1. yttrium gallium garnet (Y3Ga5O12): LDA aggregate shear modulus 89.6 GPa, isotropic modulus of elasticity E 231 GPa, polycrystalline Poisson's ratio ν 0.291, elastic modulus C11 298 GPa, elastic modulus C12 128 GPa, elastic modulus C13 128 GPa [experimental value: shear modulus 92 GPa (garnet, single crystal, average from measured elastic constants, Brillouin scattering), Young's modulus 235 GPa (garnet, single crystal, average from measured elastic constants, Brillouin scattering), Poisson's ratio 0.28 (garnet, single crystal, average from measured elastic constants, Brillouin scattering), C11 290 GPa (garnet), C12 117.3 GPa (garnet, single crystal, 300 K)]
2. rock-salt TmTe (Fm-3m, #225), valence configuration includes 4f: B3LYP aggregate shear modulus 24.9 GPa, isotropic modulus of elasticity E 60.4 GPa, polycrystalline Poisson's ratio ν 0.213, elastic modulus C11 80.6 GPa, elastic modulus C12 12.3 GPa, elastic modulus C13 12.3 GPa [experimental value: C11 102 GPa, C12 6 GPa]
3. body-centered cubic V: BEEF-vdW aggregate shear modulus 33.4 GPa, isotropic modulus of elasticity E 94.5 GPa, polycrystalline Poisson's ratio ν 0.414, elastic modulus C11 264 GPa, elastic modulus C12 142 GPa, elastic modulus C13 142 GPa [experimental value: shear modulus 47 GPa (bcc), Young's modulus 131 GPa (bcc, average), Poisson's ratio 0.36 (293 K), C11 228 GPa (single crystal), C12 118.7 GPa (single crystal, 298 K, adiabatic)]
4. tetragonal TbPO4: LAK aggregate shear modulus 62.7 GPa, isotropic modulus of elasticity E 166 GPa, polycrystalline Poisson's ratio ν 0.320, elastic modulus C11 280 GPa, elastic modulus C12 33.3 GPa, elastic modulus C13 107 GPa
5. MnB4 (P21/c): B3LYP aggregate shear modulus 259 GPa, isotropic modulus of elasticity E 588 GPa, polycrystalline Poisson's ratio ν 0.134, elastic modulus C11 538 GPa, elastic modulus C12 79.4 GPa, elastic modulus C13 84.8 GPa
6. alpha-Sr3(PO4)2: PBE0 aggregate shear modulus 43.7 GPa, isotropic modulus of elasticity E 113 GPa, polycrystalline Poisson's ratio ν 0.291, elastic modulus C11 148 GPa, elastic modulus C12 64.7 GPa, elastic modulus C13 50.6 GPa
7. YCu2 (Imma, #74): HSE06+D3 aggregate shear modulus 20.3 GPa, isotropic modulus of elasticity E 56.9 GPa, polycrystalline Poisson's ratio ν 0.398, elastic modulus C11 150 GPa, elastic modulus C12 54.9 GPa, elastic modulus C13 86.9 GPa
8. Ti2CS MAX phase: vdW-DF-cx aggregate shear modulus 143 GPa, isotropic modulus of elasticity E 344 GPa, polycrystalline Poisson's ratio ν 0.203, elastic modulus C11 352 GPa, elastic modulus C12 104 GPa, elastic modulus C13 114 GPa [experimental value: shear modulus 128 GPa (hexagonal MAX phase, polycrystal, 298 K, sound velocities), Young's modulus 293 GPa (polycrystal, sound velocity), Poisson's ratio 0.16 (ultrasonic pulse-echo sound velocities)]
9. CuMnO2 (C2/m, #12): rVV10 aggregate shear modulus 40.2 GPa, isotropic modulus of elasticity E 108 GPa, polycrystalline Poisson's ratio ν 0.342, elastic modulus C11 108 GPa, elastic modulus C12 56.0 GPa, elastic modulus C13 79.3 GPa
10. pyrochlore Y2Ti2O7 (Fd-3m): RPBE aggregate shear modulus 93.0 GPa, isotropic modulus of elasticity E 237 GPa, polycrystalline Poisson's ratio ν 0.272, elastic modulus C11 316 GPa, elastic modulus C12 102 GPa, elastic modulus C13 102 GPa [experimental value: C11 329.5 GPa (single crystal, resonant ultrasound spectroscopy)]
11. Mn3Sn (P6_3/mmc, #194): HSEsol aggregate shear modulus 41.2 GPa, isotropic modulus of elasticity E 104 GPa, polycrystalline Poisson's ratio ν 0.256, elastic modulus C11 123 GPa, elastic modulus C12 37.9 GPa, elastic modulus C13 47.5 GPa [experimental value: C13 18.1 GPa (hexagonal kagome, antiferromagnetic, single crystal, 300 K, resonant ultrasound spectroscopy)]
12. rhombohedral LaAlO3: r2SCANh aggregate shear modulus 113 GPa, isotropic modulus of elasticity E 286 GPa, polycrystalline Poisson's ratio ν 0.268, elastic modulus C11 363 GPa, elastic modulus C12 142 GPa, elastic modulus C13 106 GPa [experimental value: C11 337 GPa (Brillouin scattering and ultrasound), C12 151 GPa (Brillouin scattering and ultrasound), C13 93 GPa (Brillouin scattering and ultrasound)]
13. L12 NbRh3: optB86b-vdW aggregate shear modulus 156 GPa, isotropic modulus of elasticity E 393 GPa, polycrystalline Poisson's ratio ν 0.256, elastic modulus C11 424 GPa, elastic modulus C12 191 GPa, elastic modulus C13 191 GPa
14. zinc-blende GaSb (F-43m): revPBE aggregate shear modulus 28.4 GPa, isotropic modulus of elasticity E 69.4 GPa, polycrystalline Poisson's ratio ν 0.220, elastic modulus C11 68.4 GPa, elastic modulus C12 27.8 GPa, elastic modulus C13 27.8 GPa [experimental value: shear modulus 35.4 GPa (zincblende, isotropic polycrystal average), Young's modulus 88 GPa (zincblende, isotropic polycrystal average), Poisson's ratio 0.3 (sphalerite), C11 88.4 GPa (at 298 K, from ultrasonic wave velocities), C12 40.4 GPa (ZnS type, single crystal, adiabatic)]
15. TlCl (Pm-3m): LDA aggregate shear modulus 14.0 GPa, isotropic modulus of elasticity E 37.3 GPa, polycrystalline Poisson's ratio ν 0.335, elastic modulus C11 55.1 GPa, elastic modulus C12 29.0 GPa, elastic modulus C13 29.0 GPa [experimental value: shear modulus 9.43 GPa (CsCl type, 298 K, Hill average from single-crystal constants, ultrasonic pulse), Young's modulus 24 GPa, Poisson's ratio 0.33 (CsCl type, 300 K, Hill average from single-crystal constants, ultrasonic pulse), C11 40.3 GPa (single crystal), C12 15.3 GPa (single crystal)]
16. CaGeO3 perovskite (Pnma): BEEF-vdW aggregate shear modulus 97.9 GPa, isotropic modulus of elasticity E 243 GPa, polycrystalline Poisson's ratio ν 0.243, elastic modulus C11 277 GPa, elastic modulus C12 99.2 GPa, elastic modulus C13 87.7 GPa [experimental value: shear modulus 109.5 GPa (ultrasonic interferometry with synchrotron X-rays)]
17. layered perovskite Sr2RuO4: RPBE aggregate shear modulus 61.2 GPa, isotropic modulus of elasticity E 157 GPa, polycrystalline Poisson's ratio ν 0.279, elastic modulus C11 221 GPa, elastic modulus C12 72.7 GPa, elastic modulus C13 71.3 GPa [experimental value: shear modulus 66.8 GPa (a Voigt average, at room temperature, from the elastic constants, on a single crystal), C11 232 GPa (single crystal, 300 K, resonant ultrasound spectroscopy), C12 106 GPa (single crystal, 300 K, resonant ultrasound spectroscopy), C13 85 GPa (tetragonal layered perovskite, single crystal, 4 K, resonant ultrasound spectroscopy)]
18. cubic Co3O4: rev-vdW-DF2 aggregate shear modulus 81.6 GPa, isotropic modulus of elasticity E 217 GPa, polycrystalline Poisson's ratio ν 0.332, elastic modulus C11 309 GPa, elastic modulus C12 168 GPa, elastic modulus C13 168 GPa [experimental value: shear modulus 83.7 GPa (polycrystal, 295 K, resonant ultrasound spectroscopy), Young's modulus 219 GPa (polycrystal, 295 K, resonant ultrasound spectroscopy), Poisson's ratio 0.308 (polycrystal, 295 K, resonant ultrasound spectroscopy)]
19. Os (P63/mmc): vdW-DF3-opt2 aggregate shear modulus 269 GPa, isotropic modulus of elasticity E 664 GPa, polycrystalline Poisson's ratio ν 0.234, elastic modulus C11 759 GPa, elastic modulus C12 232 GPa, elastic modulus C13 228 GPa [experimental value: shear modulus 275.2 GPa (single crystal, Hill average of measured single-crystal constants), Young's modulus 620 GPa (hexagonal, 298 K), Poisson's ratio 0.25 (hcp, 298 K, annealed), C11 749.5 GPa (single crystal, 300 K), C12 229.9 GPa (single crystal, 300 K), C13 217.8 GPa (single crystal, 300 K)]
20. α-NbO2 (I4_1/a, #88): LAK aggregate shear modulus 89.6 GPa, isotropic modulus of elasticity E 236 GPa, polycrystalline Poisson's ratio ν 0.320, elastic modulus C11 368 GPa, elastic modulus C12 127 GPa, elastic modulus C13 154 GPa [experimental value: shear modulus 97.19 GPa (tetragonal, 296 K, Hill average from single-crystal constants, ultrasonic pulse), Poisson's ratio 0.318 (tetragonal, 298 K, Hill average from single-crystal constants, ultrasonic pulse), C11 433 GPa (single crystal, 293 K), C12 93 GPa (295 K, ultrasonic velocities), C13 171 GPa (low-temperature phase (distorted rutile), at low temperature)]
21. B1 NaF: PBE aggregate shear modulus 29.5 GPa, isotropic modulus of elasticity E 72.7 GPa, polycrystalline Poisson's ratio ν 0.230, elastic modulus C11 90.3 GPa, elastic modulus C12 22.1 GPa, elastic modulus C13 22.1 GPa [experimental value: shear modulus 31.4 GPa (298 K, ultrasonic pulse superposition), Young's modulus 76 GPa, Poisson's ratio 0.24, C11 97 GPa (295 K), C12 24.3 GPa (villiaumite, single crystal, 298 K)]
22. RhAs3 (Im-3, #204): PBE0 aggregate shear modulus 90.3 GPa, isotropic modulus of elasticity E 222 GPa, polycrystalline Poisson's ratio ν 0.229, elastic modulus C11 266 GPa, elastic modulus C12 71.6 GPa, elastic modulus C13 71.6 GPa
23. fcc Au: vdW-DF-cx aggregate shear modulus 23.7 GPa, isotropic modulus of elasticity E 67.8 GPa, polycrystalline Poisson's ratio ν 0.433, elastic modulus C11 186 GPa, elastic modulus C12 161 GPa, elastic modulus C13 161 GPa [experimental value: shear modulus 28 GPa (hard), Young's modulus 79 GPa, Poisson's ratio 0.42, C11 190 GPa, C12 157 GPa (fcc, single crystal, 298 K)]
24. BeAlSiO4(OH) (P2_1/c, #14): vdW-DF3-opt2 aggregate shear modulus 93.7 GPa, isotropic modulus of elasticity E 232 GPa, polycrystalline Poisson's ratio ν 0.238, elastic modulus C11 277 GPa, elastic modulus C12 83.5 GPa, elastic modulus C13 98.9 GPa